Calculated properties

- HfPtSi in F-43m: PET-MAD-S 1.6+D3(BJ) (machine-learned potential) mean atomic volume 18.4 A^3/atom [lab value: HfPtSi (Pnma): volume 15.91 Å³/atom (diffraction)]
- cubic TiPtSi in F-43m, #216, +3% biaxial strain parallel to (110): r2SCAN mean atomic volume 17.4 A^3/atom
- orthorhombic LaYPt2 in Amm2, #38: HSE06 mean atomic volume 23.7 A^3/atom
- Zn4SSe3 in I-42m, -1% uniaxial strain along [001]: PET-MAD-S 1.6+D3(BJ) (machine-learned potential) mean atomic volume 21.5 A^3/atom
- monoclinic La4AsPCl4 in C2/m, #12: HSE06+D3(BJ) mean atomic volume 27.7 A^3/atom
- monoclinic ZnInGe3 in Cm, #8: PBEsol mean atomic volume 20.3 A^3/atom
- tetragonal TaPd in P4/nmm, #129: MS-B86bl mean atomic volume 16.3 A^3/atom
- La6N4SeS in C2/m: r2SCAN mean atomic volume 21.1 A^3/atom
- cubic InN, under 7.5 GPa: LAK mean atomic volume 15.4 A^3/atom [lab value: InN (P63mc) at ambient pressure: volume 15.39 Å³/atom (diffraction)]
- rhombohedral In7P2As4Sb in R3m, #160: r2SCAN mean atomic volume 28.6 A^3/atom
- tetragonal SrRhGa in P4/nmm, #129, +0.75% biaxial strain parallel to (001): MACE-MPA-0 (machine-learned potential) mean atomic volume 24.8 A^3/atom
- NbSn2 in I4/mcm: PET-MAD-S 1.6 (machine-learned potential) mean atomic volume 22.5 A^3/atom [lab value: NbSn2 (Fddd): volume 22.19 Å³/atom (diffraction)]